First-principles data

Compound	Symmetry	System	Method	Remark	Result	measured
intermetallic FeAl	No. 123	(101) facet	DFT-r2SCAN	-	workfunction 4.7 eV	-
NbSiO4	No. 141	-	DFT-r2SCAN	-	bulk modulus K 218 GPa	-
thallium mercury tin selenide (Tl2HgSnSe4)	No. 121	-	DFT-HSE06	-	calculated min. direct gap 1.26 eV; calculated fundamental gap including spin–orbit effects 1.05 eV	band gap 1.26 eV
monoclinic K2AgF4	-	(10-2) facet	DFT-r2SCAN	-	E_surf 0.2 J m⁻²	-
Mg2Co5GeB2	No. 127	-	DFT-r2SCAN	-	ΔHf -0.2 eV per atom	-
Mn3GeC	No. 166	-	revTPSS	-	ΔHf -0.2 eV per atom	-
KAlH4	P4/mmm	(001) surface	DFT-r2SCAN	may be polar	E_surf 1.4 J m⁻²	-
cobalt nickel silicide (CoNiSi4)	No. 166	-	the RPA on formation and cohesion (on r2SCAN's orbitals)	from ferromagnetic hcp Co	formation energy in the random phase approximation -0.327 eV per atom	-
cristobalite-type BPO4	I-4	-	DFT-HSE06	-	calculated min. direct gap 9.76 eV	-
AgPd2Se3	P-3m1	-	r2SCAN+rVV10	-	calculated Eg 0.0 eV	-
barium lead chloride (Ba3PbCl8)	No. 6	-	DFT-HSE06	-	calculated Eg 5.0 eV	-
Ag2HgSiSe4	No. 121	-	DFT-HSE06	-	ΔHf -0.4 eV per atom	-